| crystal | space group | functional | remark | result | expt. |
|---|---|---|---|---|---|
| Ba5Ho8Zn4O21 | I4/m | DFT-HSE06 | 4f levels left out | theoretical minimum vertical gap between the valence and conduction bands 4.96 eV | - |
| Lu2Si2O7 (lutetium pyrosilicate) | P21/c | DFT-HSE06 | - | theoretical minimum vertical gap between the valence and conduction bands 6.71 eV; theoretical band gap including spin-orbit coupling 6.60 eV | Lu2Si2O7 (C2/m): optical gap 7.15 eV (10 K, exciton peak in synchrotron VUV luminescence excitation) |
| RbIrTe2 | R-3m | DFT-HSE06 | - | theoretical minimum vertical gap between the valence and conduction bands 1.68 eV; theoretical band gap including spin-orbit coupling 1.28 eV; theoretical spin-orbit-corrected direct band-gap energy 1.54 eV | - |
| Ba2CaNpO6 | P21/c | DFT-HSE06 | - | theoretical minimum vertical gap between the valence and conduction bands 4.35 eV | - |
| CaAg(SeO4)2 | C2/m | DFT-HSE06 | - | theoretical minimum vertical gap between the valence and conduction bands 2.11 eV | - |
| Ba2ScCl7 | P21/c | DFT-HSE06 | - | theoretical minimum vertical gap between the valence and conduction bands 5.13 eV; theoretical band gap including spin-orbit coupling 5.12 eV | - |
| CsOH (cesium hydroxide) | P21/m | DFT-HSE06 | - | theoretical minimum vertical gap between the valence and conduction bands 5.28 eV; theoretical band gap including spin-orbit coupling 5.10 eV | - |
| HoY2Ag3S6 | C2/m | DFT-HSE06 | 4f levels left out | theoretical minimum vertical gap between the valence and conduction bands 3.09 eV | - |